α-tin(II) sulfide (space group No. 62), (010)-plane biaxial strain: -3.6%
functional: hybrid DFT (HSE06)
calculated minimum vertical band gap: 1.450 eV
experiment: unstrained SnS (orthorhombic puckered-layer (Pmcn), Pnma): smallest direct gap 1.28 eV (300 K, polarized reflection/transmission)

orthorhombic silicon dioxide (SiO2) (space group No. 46)
functional: hybrid DFT (HSE06)
calculated minimum vertical band gap: 7.646 eV
experiment: SiO2 (P42/mnm): optical gap 8.75 eV (single crystal, 290 K, optical absorption threshold)

rhombohedral CdZn5Se6 (space group No. 160)
functional: DD-RSH-CAM
calculated minimum vertical band gap: 2.414 eV
experiment: CdZn5Se6 (alloy, F-43m): band gap 2.43 eV (295 K, free-exciton photoluminescence)

Al2CS (space group I-42d)
functional: hybrid DFT (HSE06)
calculated minimum vertical band gap: 2.520 eV

MgY2SiO6 (space group I4/m)
functional: DFT-PBEsol
calculated minimum vertical band gap: 3.726 eV

Sr2P2O7 (space group C2/m)
functional: DFT (LDA)
calculated minimum vertical band gap: 5.022 eV

trigonal Ti2GeO6 (space group No. 162)
functional: PBEsol+U
calculated minimum vertical band gap: 2.211 eV

YScIn2N4 (space group P4mm), -2% uniaxial strain along [001]
functional: hybrid DFT (HSE06)
calculated minimum vertical band gap: 1.756 eV

CdHOBr (space group P63mc)
functional: PBEsol+D3(BJ)
calculated minimum vertical band gap: 1.472 eV

tetragonal HfTiSi2O8 (space group No. 119)
functional: r²SCAN0+SOC
calculated minimum vertical band gap: 5.554 eV

orthorhombic K2MgBrClI2 (space group No. 71)
functional: TASK
calculated minimum vertical band gap: 6.070 eV

LaLuNb2O8 (space group Cm), -2% biaxial strain in the (001) plane
functional: mBEEF
calculated minimum vertical band gap: 3.576 eV

K2NiF4-type barium orthostannate
functional: optB88-vdW
calculated minimum vertical band gap: 3.228 eV

tetragonal zircon bismuth orthovanadate, under uniaxial strain of +1.5% in the [001] direction
functional: hybrid DFT (HSE06)
calculated minimum vertical band gap: 3.711 eV

tetragonal lead monoxide (PbO) (space group No. 87), shear strain of +2.4% between the [100] and [001] directions
functional: optB86b-vdW
calculated minimum vertical band gap: 1.564 eV
experiment: unstrained PbO (P4/nmm): smallest direct gap 2.84 eV (300 K, optical absorption)

orthorhombic Na2InGaH4 (space group No. 38), under uniaxial strain of +0.8% in the [001] direction
functional: GW (G0W0 from r²SCAN)
calculated minimum vertical band gap: 2.005 eV

HgZnS2 (space group Cm)
functional: hybrid DFT (HSE06)
calculated minimum vertical band gap: 1.526 eV

2H-SiGe, shear strain of +3.6% between the [11-20] and [0001] directions
functional: RS-DDH
calculated minimum vertical band gap: 0.847 eV

rhombohedral Ca2TeI2 (space group No. 166)
functional: PBE0+SOC
calculated minimum vertical band gap: 4.799 eV

rhombohedral ThOHI (space group No. 166)
functional: r²SCAN+rVV10
calculated minimum vertical band gap: 3.448 eV

Ca2Au2SeTeF2 (space group P4mm), on the lattice of Ca2Ag2SeTeF2
functional: r²SCAN+rVV10
calculated minimum vertical band gap: 0.707 eV

zinc blende beryllium telluride, (111)-plane biaxial strain: +1.5%
functional: DD-PBE0
calculated minimum vertical band gap: 4.178 eV
experiment: unstrained BeTe (zinc blende, F-43m): smallest direct gap 4.1 eV (300 K, optical reflection)

cubic potassium fluoride (KF) (space group No. 225)
functional: DFT-PBEsol
calculated minimum vertical band gap: 6.126 eV
experiment: band gap 10.5 eV

tetragonal Ba2CdWO6 (space group No. 87), at 6 gigapascals
functional: DFT-PBEsol
calculated minimum vertical band gap: 3.329 eV

monoclinic MgH4O2BrCl (space group No. 8)
functional: DFT-PBEsol
calculated minimum vertical band gap: 4.525 eV

Fr2CdTe2 (space group Ibam), on the lattice of Fr2ZnTe2
functional: DD-PBE0
calculated minimum vertical band gap: 3.033 eV

GeSe2 (space group I-42d)
functional: MN15
calculated minimum vertical band gap: 4.131 eV
experiment: GeSe2 (P21/c): band gap 2.5 eV (crystalline)

CaLa2Se4 (space group Fd-3m), on the lattice of SrLa2Se4
functional: PBEsol+D3
calculated minimum vertical band gap: 2.250 eV

trigonal GaB2Sb3 (space group No. 156)
functional: HSE12
remark: doubtful
calculated minimum vertical band gap: 0.701 eV

tetragonal Pb4CaTe5 (space group No. 139)
functional: r²SCAN+SOC
calculated minimum vertical band gap: 0.391 eV

monoclinic CsAuZrF6 (space group No. 5), fixed CsInZrF6 cell
functional: hybrid DFT (HSE06)
calculated minimum vertical band gap: 3.651 eV

monoclinic NaTlS5 (space group No. 8)
functional: DD-PBE0
calculated minimum vertical band gap: 2.770 eV